First-principles data

monoclinic Ga3AlN4 (No. 6), Pm-type order, 38% pairs of dissimilar atoms | GFN1-xTB (tight binding) | cell volume per atom 13 Å3/atom
orthorhombic CaMnAsBr (No. 25) | GGA-PBEsol (remark: not the ground state) | cell volume per atom 23 Å3/atom
Zr3Al3C5 (P63/mmc) | r²SCAN | cell volume per atom 12 Å3/atom
orthorhombic Cd3Pb5O8 (No. 44) | GGA-PBEsol | cell volume per atom 19 Å3/atom
Sr2SeSO2 (Cc) | PBE+D4 | cell volume per atom 22 Å3/atom
rhombohedral CdAuAlO4 (No. 160) | MACE-MPA-0 (machine-learned potential) | cell volume per atom 13 Å3/atom
orthorhombic MnSiN2 (No. 33), under biaxial strain of +0.5% in the (010) plane | r²SCAN | cell volume per atom 11 Å3/atom [measured: unstrained MnSiN2 (Pna21): volume = 10.83 Å³/atom (diffraction)]
triclinic Ba3SrMo4O16 (No. 1), under biaxial strain of +1.5% in the (010) plane | GGA-PBEsol | cell volume per atom 16 Å3/atom
tetragonal Sr2CdTeS6 (No. 87) | GGA-PBEsol | cell volume per atom 24 Å3/atom
monoclinic HfTi7Si7Ge (No. 6), under biaxial strain of +1.5% in the (001) plane | GGA-PBEsol | cell volume per atom 15 Å3/atom
rhombohedral H2ZrTeO6 (No. 148) | MACE-MPA-0 (machine-learned potential) | cell volume per atom 10 Å3/atom
orthorhombic NbSe2F (No. 38) | SevenNet-0 (machine-learned potential) | cell volume per atom 28 Å3/atom
monoclinic PdRuNi2Ge2Si2 (No. 6), at a pressure of 10 GPa | GGA-PBE | cell volume per atom 13 Å3/atom
HfTaSi2 (Cmmm) | GGA-PBE | cell volume per atom 17 Å3/atom
IrPt2NiSi4 (Pm) | GGA-PBE | cell volume per atom 14 Å3/atom
MoSi7C8 (R3m), at 4 GPa | GGA-PBE | cell volume per atom 11 Å3/atom
trigonal HfCrSb2 (No. 164), under biaxial strain of -1% in the (0001) plane | PET-OMat-S (machine-learned potential) | cell volume per atom 23 Å3/atom
monoclinic Sc4InB2N7 (No. 8), under biaxial strain of -0.5% in the (001) plane | SevenNet-0 (machine-learned potential) | cell volume per atom 12 Å3/atom
monoclinic Ba3Ti3O8 (No. 12) | PET-OMat-S (machine-learned potential) | cell volume per atom 14 Å3/atom
monoclinic SnGeF8 (No. 12), uniaxial strain ε = +2% along [010] | LDA | cell volume per atom 12 Å3/atom
AlSb, under biaxial strain of +3% in the (111) plane | PET-MAD-S 1.6+D3(BJ) (machine-learned potential) | cell volume per atom 30 Å3/atom [measured: unstrained AlSb (F-43m): volume = 28.86 Å³/atom (diffraction)]
orthorhombic P2TeO8 (No. 58), Pnnm starting model | MACE-MPA-0+D3(BJ) (machine-learned potential) | cell volume per atom 12 Å3/atom
fcc Cd | RPBE | cell volume per atom 23 Å3/atom [measured: Cd (P63/mmc): volume = 21.59 Å³/atom (diffraction)]
orthorhombic FeNiB2 (No. 31), uniaxial strain ε = +0.75% along [100] | GGA-PBE | cell volume per atom 8 Å3/atom
triclinic SrB2CrO6 (No. 2) | PBE+U | cell volume per atom 11 Å3/atom
cubic BaCaHfTiO6 (No. 216) | GGA-PBE | cell volume per atom 13 Å3/atom
Mg2CdZnS4 (I-42m), -2.4% biaxial strain in the (001) plane | PET-MAD-S 1.6 (machine-learned potential) | cell volume per atom 22 Å3/atom
GaN | PET-OMAD-S (machine-learned potential) | cell volume per atom 11 Å3/atom [measured: volume = 11.52 Å³/atom (diffraction)]
rhombohedral SiSn (No. 160) | GFN1-xTB (tight binding) | cell volume per atom 27 Å3/atom
rhombohedral InBN2 (No. 146) | LDA | cell volume per atom 12 Å3/atom
rhombohedral InGaZnO4 (No. 160), under biaxial strain of +2.4% in the (0001) plane | PET-OMat-S (machine-learned potential) | cell volume per atom 12 Å3/atom
orthorhombic Rb2Pd3S4 (No. 69) | GGA-PBE | cell volume per atom 26 Å3/atom